Simulation summary

ordered In0.5Al0.5P (I-42d) / DFT (r2SCAN) / volume 22.9 Å³ per atom
CaO3Sr2 (P-3m1) / DFT-LDA / volume 15.2 Å³ per atom
rutile O2Sn / DFT (PBEsol) / volume 12.2 Å³ per atom [expt.: volume = 11.97 Å³/atom (diffraction)]
Ag3Mg (P6_3/mmc) / EAM (force field) / volume 18.3 Å³ per atom [expt.: Ag3Mg (Pm-3m): volume = 17.34 Å³/atom (diffraction)]
Cu2Ga2MgSr (P-3m1) / optB88-vdW / volume 19.7 Å³ per atom
AlCuZr (Imma) / SevenNet-l3i5 (machine-learned potential) / volume 16.4 Å³ per atom
AlAs4BGaIn (Pm) / DFT (r2SCAN) / volume 21.7 Å³ per atom
CNbSiTi (P-6m2) / DFT (PBEsol) / volume 13.1 Å³ per atom